DFT results

Al<sub>7</sub>CoMoW<sub>2</sub> (space group Cm) / PET-OMat-S (machine-learned potential) / isotropic shear modulus μ (Hill approximation) 74.45 GPa / Young's modulus (Voigt–Reuss–Hill average) 191.5 GPa / isotropic Poisson ratio (VRH) 0.286 / polycrystalline P-wave velocity 5.842 km s⁻¹ / v<sub>t</sub> (polycrystal) 3.196 km s⁻¹ / elastic Debye temperature θ<sub>D</sub> 432.8 K
HfNi<sub>2</sub>Si<sub>2</sub>Ti (space group Amm2), +3% biaxial strain in the (001) plane / DFT-r2SCAN / strain energy per atom 15.72 meV/atom / average of the two in-plane principal stresses (tension taken as positive) 5.673 GPa
Ca<sub>2</sub>Cr<sub>3</sub>Ni<sub>3</sub>P<sub>6</sub>Sr (space group F222) / DFT-HSE06 / calculated E<sub>gap</sub> 0.0 eV
wurtzite HgSe / SOGGA / isotropic shear modulus μ (Hill approximation) 13.87 GPa / Young's modulus (Voigt–Reuss–Hill average) 38.26 GPa / elastic tensor component C<sub>11</sub> 72.80 GPa / elastic tensor component C<sub>12</sub> 47.10 GPa / elastic tensor component C<sub>13</sub> 38.03 GPa / elastic tensor component C<sub>33</sub> 83.21 GPa; vs measured: HgSe (F-43m): shear modulus = 14.8 GPa (isotropic average of measured elastic constants)
C<sub>5</sub>HfTa<sub>2</sub>TiV (space group Pm), +2.4% biaxial strain in the (001) plane / DFT-PBEsol / DOS within ~0.4 eV of E<sub>F</sub> 0.332 states/eV per atom / strain energy per atom 21.10 meV/atom / average of the two in-plane principal stresses (tension taken as positive) 12.86 GPa
CdHg<sub>3</sub>S<sub>3</sub>Te (space group R3m) / PET-OMat-S (machine-learned potential) / softest optical mode frequency at q = 0 (negative if unstable) 16.16 cm-1
CoPd<sub>4</sub>RuSi<sub>3</sub> (space group Amm2) / MACE-MPA-0 (machine-learned potential) / isotropic shear modulus μ (Hill approximation) 54.97 GPa / Young's modulus (Voigt–Reuss–Hill average) 150.7 GPa / isotropic Poisson ratio (VRH) 0.370 / polycrystalline P-wave velocity 5.434 km s⁻¹ / v<sub>t</sub> (polycrystal) 2.465 km s⁻¹ / elastic Debye temperature θ<sub>D</sub> 346.1 K
orthorhombic HgO, -0.8% uniaxial strain along [010] / r2SCAN+D3(BJ) (remark: doubtful) / hole conductivity effective mass (directional harmonic mean) 1.244 m_e